DFT results

[r2SCAN] Sr2ZnSi (P21/m): atomic volume = 30 Å³ per atom
[r2SCAN] FeTiMo15S31 (P1): atomic volume = 18 Å³ per atom
[r2SCAN] LiTlHgZnS4 (I-4): atomic volume = 23 Å³ per atom
[r2SCAN] LiCo2Al (I4/mmm): atomic volume = 12 Å³ per atom
[r2SCAN+rVV10] Na2MgCl4 (Fd-3m): atomic volume = 24 Å³ per atom
[r2SCAN] Ti4GaGe3Sb3Te (P4/nmm): atomic volume = 19 Å³ per atom
[r2SCANh] Ga32As8P23N (I-42m): atomic volume = 20 Å³ per atom
[r2SCAN+rVV10] Mg4Rh2CuAgSb4 (Pc): atomic volume = 20 Å³ per atom
[r2SCAN+rVV10] arsenic telluride (R-3c), no spin: atomic volume = 29 Å³ per atom [measured: As2Te3 (C2/m): volume 28.35 Å³/atom (300 K, diffraction)]
[r2SCAN+rVV10] CdIn2Te4 (P-42m): atomic volume = 35 Å³ per atom [measured: CdIn2Te4 (I-4): volume 34.10 Å³/atom (diffraction)]
[r2SCAN+rVV10] LiZr2Bi3 (P-4m2): atomic volume = 24 Å³ per atom
[r2SCAN] KNa2Li6Sb3 (Immm): atomic volume = 21 Å³ per atom
[r2SCAN] BaCuTeF (P2_1/m): atomic volume = 23 Å³ per atom
[r2SCAN] Nb6HgAl (P4/nmm): atomic volume = 18 Å³ per atom
[r2SCAN] Co21Al2B6 (Fm-3m): atomic volume = 10 Å³ per atom
[r2SCAN] Ti2GeN4 (Fd-3m): atomic volume = 10 Å³ per atom
[r2SCAN] yttrium tantalate (I4_1/amd): atomic volume = 15 Å³ per atom [measured: YTaO4 (P2/c): volume 12.22 Å³/atom (diffraction)]
[r2SCAN] K5Na24 (Cmmm): atomic volume = 45 Å³ per atom
[r2SCAN] NaSr6O6(O2) (P2_1/c): atomic volume = 16 Å³ per atom
[r2SCAN] bismuth sulfate (C2/c): atomic volume = 14 Å³ per atom
[r2SCAN] W6Al4Ge3Si4 (I4/mmm): atomic volume = 14 Å³ per atom
[HSE06+D3] PbCd7Cl12F6 (P312): atomic volume = 21 Å³ per atom
[r2SCAN] Ba4Bi2Se (I-42d): atomic volume = 41 Å³ per atom
[r2SCAN] NaGdOs3Si3 (P4/nmm): atomic volume = 18 Å³ per atom
[r2SCAN+rVV10] Pd7PtIn2Al2 (Pm): atomic volume = 15 Å³ per atom
[r2SCAN] Co3IrPt4 (P-3m1): atomic volume = 14 Å³ per atom
[r2SCAN+U] Bi24Cu7FeO48 (C2): atomic volume = 15 Å³ per atom
[r2SCAN] Ta2OsAu (P4/nmm): atomic volume = 17 Å³ per atom
[r2SCAN] Bi2Zr5O13 (P2_1/c): atomic volume = 13 Å³ per atom
[r2SCAN+rVV10] ordered In2Se1.5S1.5 (I-4m2): atomic volume = 26 Å³ per atom
[r2SCAN+rVV10] CaLa2Sb2Te3 (P4/nmm): atomic volume = 31 Å³ per atom
[r2SCAN+rVV10] CaLa7Si8Te24 (R3): atomic volume = 35 Å³ per atom